DFT results

Pb4SiGe3 in P3m1
functional: TM
DOS within ~0.2 eV of E_F: 0.186 states/eV per atom

H in Pa-3, external pressure of 4 GPa
functional: SCAN+rVV10
calculated minimum vertical band gap: 10.14 eV
lab value: H2 (P63/mmc) at ambient pressure: band gap 14.5 eV (vacuum-ultraviolet absorption)

LuNbO4 in C2/m
functional: r2SCAN meta-GGA
maximum zone-centre phonon frequency ω_max of the modelled cell: 859.4 1/cm

Al6P5As in P-4m2
functional: GFN1-xTB (tight binding)
atomic volume: 21.5 Å³ per atom

Fr2RhF5 in P4/mmm, (001) biaxial strain, ε = -3%
functional: HSE06 hybrid DFT
calculated minimum vertical band gap: 2.543 eV
maximum atom-resolved spin moment: 0.005 μ_B

ZrTiAs2 in P-6m2
functional: PBEsol+DMFT
largest long-lived d-shell local moment in the paramagnetic state: 0.126 μ_B
instantaneous d-shell moment (maximum over sites): 1.617 μ_B
ratio of the quasiparticle effective mass to the band mass: 1.130

Cs2CaTe2 in Ibam
functional: DFT (PBEsol)
calculated minimum vertical band gap: 2.554 eV

PdIn3Zn4 in P4/mmm
functional: HISS
atomic volume: 18.8 Å³ per atom

V2MoO8 in Cmm2, +2% biaxial strain in the (001) plane
functional: HSE06 hybrid DFT
calculated electronic band gap: 1.98 eV

Sr2AgO2Br in R-3m
functional: evGW0@r2SCAN
calculated minimum vertical band gap: 4.700 eV

La2FeNiO6 in R-3
functional: r2SCAN meta-GGA
DOS within ~0.2 eV of E_F: 0.102 states/eV per atom
spin polarization around the Fermi energy: 99.93 %
maximum atom-resolved spin moment: 3.673 μ_B

BeAg2SnTe4 in I-42m
functional: LAK
remark: doubtful: it includes the strain energy of another functional's geometry
formation energy from the elements: -0.19 eV per atom

Cu3Au-type Pt3Ni
functional: HSE06 hybrid DFT
remark: doubtful
net magnetization: 0.67 μ_B/atom

CsKZrF6 in P312, (10-10) biaxial strain, ε = -1.5%
functional: PET-MAD-S 1.6 (machine-learned potential)
E(ε) − E(0): 0.483 meV atom⁻¹
average in-plane normal stress (+ tensile, − compressive): -0.236 GPa

Sr2CoIrIn4 in Amm2
functional: r2SCAN+rVV10
atomic volume: 23.4 Å³ per atom

alpha-ThSi2-type LaGe2 in I4_1/amd, +1.5% [001] uniaxial strain
functional: DFT (PBEsol)
remark: doubtful
DOS within ~0.2 eV of E_F: 0.375 states/eV per atom